Crystal; Symmetry; System; Theory; Remark; Result; measured
monoclinic AlNbO4; C2/m; iridium-for-niobium substitution, Ir doping level: 25%; r2SCAN; doubtful: differences from other cells or methods may come from unequal k-meshes, smearings or other settings; highest spin moment of any atom 0.816 Bohr magnetons; -
CaNbO3; Pnma; (001) surface, 8.2 Å slab; PBEsol; -; electron work function 2.79 eV; -
La3Sc3As2S; Cm; -; BEEF-vdW; -; E_f -1.05 eV per atom; -
MnSbTe; P3m1; sheet, 2 layers; rev-vdW-DF2+SOC; -; "density of states within about 0.2 eV of the Fermi energy 0.579 states/eV per atom; highest spin moment of any atom 3.029 Bohr magnetons; highest atom-resolved orbital moment mL in absolute value 0.062 Bohr magnetons"; -
Cd2Hg3ZnS6; P3m1; arsenic-for-sulfur substitution (site 5 of 6), 1 of 24 replaced; PBE0; doubtful: the run may have ended in a false, metastable or unconverged electronic or spin state; "calculated largest eigenvalue gap in the neighborhood of the Fermi level 0.835 eV; total spin magnetic moment of the cell 0.000 Bohr magnetons; highest spin moment of any atom 0.000 Bohr magnetons"; -
Nb5W; Cmmm; neutral missing niobium atom (next to 4 Nb and 4 W), W-rich limit, 24-atom supercell; r2SCAN+SOC; -; defect formation energy 3.77 eV; -
Zr5MoRh4; P4/mmm; -; PET-OMAD-S (machine-learned potential); -; bulk modulus B0 160 GPa; -
Al4InGa3N8; Cm; -; PBEsol; doubtful: it relaxed to a cell whose proportions differ from the given one's by over 8%; mean atomic volume 11.4 Å^3/atom; -
WSnS4; Cm; tantalum-for-tungsten substitution, 1 of 6 replaced; HSE06; -; density of states within about 0.4 eV of the Fermi energy 0.207 states/eV per atom; -
In2Ga3AsSb4; R3m; (11-20) surface, 8.8 Å slab; SOGGA; doubtful: it includes the strain energy of another functional's geometry; γ_surf 0.51 J/m^2; -
CoIn8; P31m; magnesium-for-indium substitution (next to 9 In), 1 of 24 replaced; r2SCAN; -; substitution energy 0.07 eV; -
V2OF4; C2/c; -; r2SCAN; -; bulk modulus B0 86 GPa; -
Mn2VCo6Ge3; Immm; -; PBEsol; -; calculated band-gap energy 0.00 eV; -
Ca3V2O8; R-3m; -; PBEsol; doubtful; mh* (harmonic average over directions) 1.944 m0; -
BaIrIn2; Cmcm; (110) surface, 4.1 Å slab; r2SCAN+D3(BJ)-ATM; doubtful; electron work function 3.29 eV; -
Rb3Li2I5; Immm; (010) surface, 9.1 Å film; HISS; -; ionisation energy 6.23 eV; -
ordered PbSe0.4Te0.6; Immm; (100) surface, 4.4 Å slab; HSE06; doubtful: the cells may differ in a second way, such as a distortion that only some of them made, so their differences needn't come from the stated change; γ_surf 0.17 J/m^2; -
InAu2Bi; Pmmn; neutral Au-on-Bi antisite, 32-atom cell; r2SCAN; -; "average outward relaxation of the first-neighbor shell around the defect -0.121 Å; maximum host-atom displacement Δr_max 0.130 Å"; -
Ti3SiC; -; (001)-oriented film, thickness t ≈ 12 Å (ordered-cell indices), Hf substitution at the outermost Ti sites; PBEsol; -; density of states within about 0.2 eV of the Fermi energy 0.756 states/eV per atom; -
Ag2AuGaF6; C2/m; (010) surface, 17.1 Å film; HSE06; -; CBM depth below vacuum 4.35 eV; -
CaCu2SiSe4; I222; -; PET-OMat-S+D3(BJ) (machine-learned potential); -; bulk modulus B0 49 GPa; -
ZrIr4Sn6; I-42m; -; PBEsol; -; E_f -0.30 eV per atom; -
NbW3S6Se2; Imm2; -; r2SCAN+D3(BJ); doubtful; density of states within about 0.4 eV of the Fermi energy 0.254 states/eV per atom; -
Ta5Ga3; I4/mcm; -; r2SCAN; -; E_f -0.32 eV per atom; formation enthalpy -226.4 kJ/mol (powder, direct synthesis calorimetry at 1373 K)
Sc2NiAl4Si2; -; (001) film, about 9 Å thick (on the ordered crystal's own axes); HSE06; -; electron work function 3.19 eV; -
Nb4Mn5Al; P4/mmm; neutral missing niobium atom (14-fold site), supercell size: 40 atoms, reference: pure elements; r2SCAN; doubtful; defect formation energy 2.70 eV; -
TaCo2Te3; P21/m; sheet, 2 layers; SOGGA; -; "density of states within about 0.2 eV of the Fermi energy 0.682 states/eV per atom; spin polarisation in the vicinity of the Fermi level -48.35 %; highest spin moment of any atom 1.291 Bohr magnetons"; -
YScCu2Ga2; P-3m1; indium-for-gallium substitution, 1 of 12 replaced; r2SCAN+SOC; -; density of states within about 0.4 eV of the Fermi energy 0.470 states/eV per atom; -
ordered TiIn0.8Ga0.2; P4/mmm; (110) surface, 4.1 Å slab; r2SCAN+D3(BJ)-ATM; -; γ_surf 1.62 J/m^2; -
FeCo4Ga3; P4/mmm; neutral missing gallium atom (8-fold site), simulation box of 32 atoms; r2SCAN; doubtful; total spin magnetic moment of the cell 21.22 Bohr magnetons; -
Pt2AuCu5; I4/mmm; -; r2SCAN; -; "a 5.475 Å; c 7.098 Å"; -
Ti5O; C2/c; neutral Ti vacancy (site 1 of 3), 36-atom cell; r2SCAN; -; density of states within about 0.4 eV of the Fermi energy 0.831 states/eV per atom; -